Task: estimate the DFT-r2SCAN result for the (100) surface of Sc3HfTc2Al2 in Pn-3m.
Answer: surface energy 2.1 J/m²

Q: What does r²SCAN+rVV10 give for LaSbTe in Pnma?
A: The energy of formation is -1.5 eV per atom.

In the lab, Cu2ZnGeSe4 (I-4) shows a band gap of 1.38 eV (powder, diffuse reflectance).
Task: estimate the DD-r²SCANH with spin-orbit coupling result for kesterite-type copper zinc germanium selenide.
Answer: calculated band gap 0.8 eV

Task: estimate the HSE06+D3 result for BaGeAs₂ in I4̄2d.
Answer: volume 27 Å³ per atom

Task: estimate the r²SCAN+U result for IrCo₃Ag₄O₈ in R3̄m.
Answer: density 8.39 g/cm³ and energy above competing phases 61 meV/atom

Q: What does DD-RSH-CAM with spin-orbit coupling give for NaBaBr3 in Cmcm?
A: The calculated excess of the least direct gap over the band gap by DD-RSH-CAM is 0.20 eV.

Task: estimate the DFT-r2SCAN result for titanium(III) oxyfluoride (TiOF) in P4/mmm.
Answer: contrast of the reflectance between polarisations at 555 nm 72 points

Task: estimate the r²SCAN+U result for nickel tantalate (NiTa₂O₆) in Pbcn.
Answer: net moment 0.0 μB per atom

Q: What does DFT-r2SCAN give for Zr3C2O2 in R-3m?
A: The net moment is 0.0 μB per atom.

Q: What does r²SCAN's bands fitted to HSE06's (with spin-orbit coupling) give for Zn₂AgBO₄ in I4̄2m?
A: The band gap of the bands used, in HSE06 with spin-orbit coupling is 2.09 eV.

Q: What does DFT-r2SCAN give for Cs2SrSiSe4 in P21/c?
A: The net moment is 0.0 μB per atom.

Task: estimate the DFT-HSE06 result for Ti₂In₂O₇ in Fd3̄m.
Answer: calculated band gap 2.1 eV

Task: estimate the DFT-r2SCAN result for Cd₂Mg₆SeS₇ in P4̄m2.
Answer: density 2.95 g/cm³, energy above competing phases 30 meV/atom and cohesive energy 3.65 eV/atom

Q: What does DFT-r2SCAN give for Ga₃Zn₇Cs₄Sb₁₃ in R3c (temperature: 300)?
A: The lattice thermal conductivity along c at 300 K by the Boltzmann equation in r2SCAN is 1.25 W/(m K).

Task: estimate the DFT-r2SCAN result for Na2InIrS4 in R-3m.
Answer: energy of formation -1.0 eV per atom

Task: estimate the DFT-r2SCAN result for Ag₂NdGe₂ (103) in I4/mmm.
Answer: surface energy 0.9 J/m²

Q: What does r²SCAN+rVV10 give for NbNaSiO₅ in P2₁/c?
A: The bulk modulus is 94 GPa.

Task: estimate the r²SCAN+rVV10 result for AlTiN2 in P4/mmm.
Answer: contrast of the reflectance between polarisations at 633 nm 33 points

Q: What does the Bethe-Salpeter equation (on r²SCAN's bands, from G0W0's gap) give for TaBi₂YBa₄O₁₂ in R3?
A: The calculated photon energy of the first bright exciton (counted from G0W0's gap) is 2.44 eV.

Experiment gives GaS (P63/mmc) a thermal conductivity of 10 W/(m K) (single crystal, in the basal plane, 295 K, steady-state heat flow).
Task: estimate the DFT-HSE06 result for gallium(II) sulfide (GaS) in P2/m (temperature: 300).
Answer: lattice thermal conductivity in its best direction at 300 K by the Boltzmann equation in HSE06 17.36 W/(m K), mean lattice thermal conductivity with one isotope of each element at 300 K by the Boltzmann equation in HSE06 10.56 W/(m K), share of the heat-carrying phonons' scattering that is by four-phonon collisions at 300 K by the Boltzmann equation in HSE06 7.2 %, free path beyond which half of the heat is carried at 300 K by the Boltzmann equation in HSE06 102.0 nm, lattice thermal conductivity along a at 300 K by the Boltzmann equation in HSE06 8.42 W/(m K) and lattice thermal conductivity along b at 300 K by the Boltzmann equation in HSE06 17.36 W/(m K)

Task: estimate the Boltzmann equation in PET-MAD, on a structure that the potential relaxed and DFT didn't result for PtRu₃BaAs₁₂ in R3̄ (temperature: 300, grain: 50).
Answer: mean lattice thermal conductivity in grains of 50 nm at 300 K by the Boltzmann equation in a learned potential 4.20 W/(m K)

Task: estimate the DFT-r2SCAN result for Sn2Ge in P43212.
Answer: density 6.19 g/cm³, energy above competing phases 129 meV/atom and cohesive energy 3.31 eV/atom

Task: estimate the r²SCAN+rVV10 result for the (100) surface of Rb3Ge2Br7 in P21/c (another cut).
Answer: surface energy 0.2 J/m²

Task: estimate the Boltzmann equation in PET-MAD, on a structure that the potential relaxed and DFT didn't result for CuBiO₃ in Pnma (temperature: 300).
Answer: mean lattice thermal conductivity at 300 K by the Boltzmann equation in a learned potential 3.42 W/(m K), lattice thermal conductivity in its best direction at 300 K by the Boltzmann equation in a learned potential 4.76 W/(m K), lattice thermal conductivity in its worst direction at 300 K by the Boltzmann equation in a learned potential 2.66 W/(m K), ratio of the best direction's lattice thermal conductivity to the worst's at 300 K by the Boltzmann equation in a learned potential 1.79, mean lattice thermal conductivity with one isotope of each element at 300 K by the Boltzmann equation in a learned potential 3.42 W/(m K) and mean width of the phonons, as a share of their frequency, at 300 K by the Boltzmann equation in a learned potential 2.29 %

Q: What does r²SCAN+U give for CuAc₂O₄ in I4/mmm?
A: The shear modulus is 72 GPa and the Young's modulus is 186 GPa.

Q: What does DFT-r2SCAN give for Mo4Ge3Si in R3?
A: The resistivity at 300 K is 94 μΩ cm.

Task: estimate the r²SCAN+rVV10 result for VAl₂S₄ in R3̄m.
Answer: largest atomic moment 2.29 μB, magnetisation 0.00 T and lead of parallel spins over the best other order -119 meV per magnetic atom

Task: estimate the DFT-r2SCAN result for ScHfRuIr in F-43m.
Answer: energy of formation -1.0 eV per atom

Q: What does DFT-r2SCAN give for Y₂Ge₃ in Fmmm?
A: The volume is 22 Å³ per atom.

Experiment gives NbO2 (I41/a) a volume of 11.71 Å³/atom (diffraction).
Q: What does r²SCAN+rVV10 give for rutile niobium dioxide?
A: The volume is 12 Å³ per atom.

Task: estimate the r²SCAN+D4 result for MoC₂ in P6₃/mmc.
Answer: energy of formation 0.8 eV per atom

In the lab, MgO (Fm-3m) shows a thermal conductivity of 37.7 W/(m K) (cubic, 311 K).
Task: estimate the Slack's formula on r²SCAN's elastic constants result for MgO in Fm-3m.
Answer: lattice thermal conductivity at 300 K by Slack's formula 172.7 W/(m K)